{"compound": "orthorhombic TlPbCl3 (thallium lead trichloride)", "space_group": "No. 62", "method": "r2SCAN+rVV10", "K_0 [GPa]": 21}
{"compound": "calcite-type vanadium borate", "space_group": "No. 167", "method": "r2SCAN+U", "K_0 [GPa]": 204}
{"compound": "tetragonal Hg8AlSbSi2Te16", "space_group": "No. 81", "method": "r2SCAN+rVV10", "K_0 [GPa]": 32}
{"compound": "HfTi2Sn3B2O9N2", "space_group": "P3", "method": "r2SCAN", "K_0 [GPa]": 40}
{"compound": "monoclinic Bi4Ti3O12 (bismuth titanate)", "space_group": "No. 7", "method": "r2SCAN", "K_0 [GPa]": 84}
{"compound": "rhombohedral NaGaO2 (sodium gallate)", "space_group": "No. 166", "method": "r2SCAN+rVV10", "K_0 [GPa]": 141}
{"compound": "rhombohedral Ge8Te7Se", "space_group": "No. 160", "method": "r2SCAN+rVV10", "K_0 [GPa]": 37}
{"compound": "BaPbTe2", "space_group": "Fd-3m", "method": "r2SCAN", "K_0 [GPa]": 36}
{"compound": "tetragonal Zr4TiCN4", "space_group": "No. 87", "method": "r2SCAN", "K_0 [GPa]": 257}
{"compound": "triclinic TiGe6NbMoF24", "space_group": "No. 2", "method": "r2SCAN+U+rVV10", "K_0 [GPa]": 17}
{"compound": "AgMg3Pd(PO4)3", "space_group": "Imma", "method": "r2SCAN+rVV10", "K_0 [GPa]": 113}
{"compound": "orthorhombic TaNbN2", "space_group": "No. 44", "method": "r2SCAN", "K_0 [GPa]": 347}
{"compound": "rhombohedral SrLa6ThZr6N14", "space_group": "No. 148", "method": "r2SCAN", "K_0 [GPa]": 172}
{"compound": "tetragonal LaAgOS (lanthanum silver oxysulfide)", "space_group": "No. 129", "method": "r2SCAN+rVV10", "K_0 [GPa]": 84}
{"compound": "orthorhombic Sc9Al4N6", "space_group": "No. 63", "method": "r2SCAN", "K_0 [GPa]": 135}
{"compound": "2H-molybdenum ditelluride", "method": "r2SCAN+rVV10", "K_0 [GPa]": 37, "measured": "bulk modulus 39.41 GPa (powder, synchrotron X-ray diffraction in a diamond anvil cell)"}
{"compound": "orthorhombic BaPtTe2", "space_group": "No. 63", "method": "r2SCAN+rVV10", "K_0 [GPa]": 32}
{"compound": "HgSb2O6", "space_group": "P-31m", "method": "r2SCAN", "K_0 [GPa]": 123}
{"compound": "Ti4MoB2HTe", "space_group": "I4/mcm", "method": "PBEsol", "K_0 [GPa]": 186}
{"compound": "β-stannous fluoride", "method": "r2SCAN", "K_0 [GPa]": 13, "measured": "SnF2 (monoclinic, C2/c): bulk modulus 17.19 GPa (single crystal, 293 K, adiabatic, Hill average of single-crystal constants, ultrasonic pulse)"}
{"compound": "trigonal CsGa(SeO4)2", "space_group": "No. 147", "method": "r2SCAN+rVV10", "K_0 [GPa]": 32}
{"compound": "orthorhombic Zr8TiTa3Pd32Al14", "space_group": "No. 35", "method": "r2SCAN", "K_0 [GPa]": 171}
{"compound": "tetragonal Ni4Pt2In2N", "space_group": "No. 123", "method": "r2SCAN", "K_0 [GPa]": 189}
{"compound": "hexagonal Ho2Ni12As7", "space_group": "No. 174", "method": "r2SCAN", "K_0 [GPa]": 162}